Calculated properties

MoFe4 (I4/m, No. 87) by MS-B86bl (remark: doubtful) → net magnetization 1.69 μ_B/atom
WNi3 (P63/mmc, No. 194) by MACE-MPA-0 (machine-learned potential) → lowest zone-centre optic mode frequency (negative when imaginary) 79.79 cm⁻¹
RhCu2Al3 (P4/mmm, No. 123), Pb_Al center (next to 6 Al, 4 Cu and 4 Rh), substituted fraction x = 1/12 by SevenNet-l3i5 (machine-learned potential) → substitutional energy 2.41 eV
CaAuAs, thin (11-20)-oriented layer, thickness ≈ 11 Å, indices referred to the ordered cell, Sb substituted for the outermost As by DFT-r2SCAN → density of states within about 0.2 eV of the Fermi energy 0.275 states/eV per atom
Sb2S3 (P21/c, No. 14) by HISS → calculated minimum direct energy gap 2.885 eV [experiment: Sb2S3 (Pnma): smallest direct gap 1.72 eV (single crystal, direct, optical absorption)]
CaYIr, (110) film, about 7 Å thick, with Mg for the outermost Ca by DFT-r2SCAN → density of states within about 0.2 eV of the Fermi energy 0.434 states/eV per atom
CsSrSbBr6 (P312, No. 149), neutral Va_Br center, 27-atom cell, chemical potentials of the pure elements by vdW-DF-cx (remark: doubtful: it includes the strain energy of another functional's geometry) → formation enthalpy 2.98 eV
MgCu2-type LaAl2, In_Al center, substituted fraction x = 1/16 by DFT-HSE06 → density of states within about 0.4 eV of the Fermi energy 0.462 states/eV per atom
Ti2MoRu (P4/mmm, No. 123), neutral Mo_Ti center, calculated in a cell of 32 atoms by DFT-r2SCAN → density of states within about 0.4 eV of the Fermi energy 0.769 states/eV per atom
Ga7P3As4 (Imm2, No. 44) by DFT-HSE06 → calculated largest spacing between adjacent energy levels near the Fermi level 1.820 eV, calculated gap between the highest occupied and lowest unoccupied levels 1.820 eV
MgB2F8 (C2/m, No. 12), ultrathin sheet, 1L nanosheet by rVV10 → calculated VBM–CBM gap 8.06 eV
Sr3Fe3Si2NbO14 (P321, No. 150), B_Si center, substituted fraction x = 1/6 by BEEF-vdW (remark: not the ground state) → net μ_spin per cell 44 μ_B, largest on-site spin moment 3.904 μ_B
Ba3Mg2Al7 (R-3m), Cd substituting for Al (6-fold site), 1 in 28 by r²SCAN+SOC → density of states within about 0.4 eV of the Fermi energy 0.434 states/eV per atom
CeScSi (I4/mmm, No. 139), (001) face, 7.8 Å thick layer by DFT-PBEsol → surface energy 0.92 J m⁻²
Ga3AlP4 (I212121, No. 24), neutral Va_P center (next to 4 Ga), calculated in a cell of 32 atoms by r²SCANh (remark: doubtful) → calculated largest spacing between adjacent energy levels near the Fermi level 0.499 eV, net μ_spin per cell 1 μ_B
RbGdTe4 (P4/nbm) by DFT-PBEsol → a 6.753 Å, c-axis lattice parameter 9.096 Å [experiment: a = 6.859, c = 9.001 Å (diffraction)]
PdAu14In (Amm2, No. 38), neutral Va_Au center (site 2 of 7), calculated in a cell of 32 atoms by DFT-PBEsol → density of states within about 0.4 eV of the Fermi energy 0.287 states/eV per atom
Ca2YZn3 (P4/mmm, No. 123) by DFT (LDA) (remark: doubtful: it includes the strain energy of another functional's geometry) → ΔH_f -0.26 eV/atom
YAg4Al8 (C2/m, No. 12), neutral Ag_Al center (12-fold site), 26-atom cell, chemical potentials of the pure elements by PET-OMat-S (machine-learned potential) → formation enthalpy -0.35 eV
NbW2S5Te, ultrathin sheet by DFT-r2SCAN → density of states within about 0.4 eV of the Fermi energy 0.373 states/eV per atom
Cs2TlRuF6 (Fm-3m, No. 225), (110) face, 13.0 Å thick layer by DFT-PBEsol → net magnetization 0.10 μ_B/atom
YFeSi (P4/nmm), (100) surface, 8.0 Å film by AM05 → density of states within about 0.2 eV of the Fermi energy 1.103 states/eV per atom, spin polarization near the Fermi level -32.10 %, largest on-site spin moment 1.065 μ_B
VNbO4 (C2/c, No. 15) by LAK → largest on-site spin moment 1.792 μ_B
HfCo2Ga5 (I4/mmm) by MACE-MPA-0 (machine-learned potential) → G_H 58.49 GPa, Young's modulus (Voigt–Reuss–Hill average) 151.4 GPa, elastic tensor component C11 194.5 GPa, elastic tensor component C12 70.10 GPa, elastic tensor component C13 95.23 GPa, elastic tensor component C33 193.8 GPa
Mg5La2Y (C2/m), Hf substituting for Y, 1 in 4 by SCAN+rVV10 (remark: doubtful: it includes the strain energy of another functional's geometry) → substitutional energy 1.17 eV
USn3 (Pm-3m) by DFT (LDA) (remark: not the ground state; doubtful) → spin polarization near the Fermi level 31.51 %, largest on-site spin moment 0.616 μ_B
VTaCSe2 (P3m1, No. 156), ultrathin sheet, 1L nanosheet by MS-PBEl (remark: doubtful: it includes the strain energy of another functional's geometry) → ΔH_f -0.70 eV/atom
Sr6PtBi2 (P-62m, No. 189), neutral Sr_Bi center, calculated in a cell of 27 atoms by r²SCAN+SOC → density of states within about 0.4 eV of the Fermi energy 0.639 states/eV per atom
Sc4RhGa3 (P4/mmm, No. 123), (110) face, 4.7 Å thick layer by HSEsol → calculated VBM–CBM gap 0.00 eV
BaSrCu2Ge6 (Amm2, No. 38) by MACE-MPA-0 (machine-learned potential) → G_H 20.49 GPa, Young's modulus (Voigt–Reuss–Hill average) 54.53 GPa, highest Γ-point phonon frequency of the simulation cell 181.0 cm⁻¹, energy relative to the composition-weighted average of SrCuGe3 and BaCuGe3 in their I4mm forms 0.693 meV per atom, VRH Poisson's ratio 0.331, longitudinal sound velocity v_l (polycrystalline) 3.643 km s⁻¹
CaBi2O4 (R-3m) by rev-vdW-DF2 → elastic tensor component C44 -1.39 GPa
TiNiAl2 (P3m1) by EAM (force field) → G_H 29.15 GPa, Young's modulus (Voigt–Reuss–Hill average) 77.99 GPa, elastic tensor component C11 137.2 GPa, elastic tensor component C12 74.24 GPa, elastic tensor component C13 47.15 GPa, elastic tensor component C33 117.8 GPa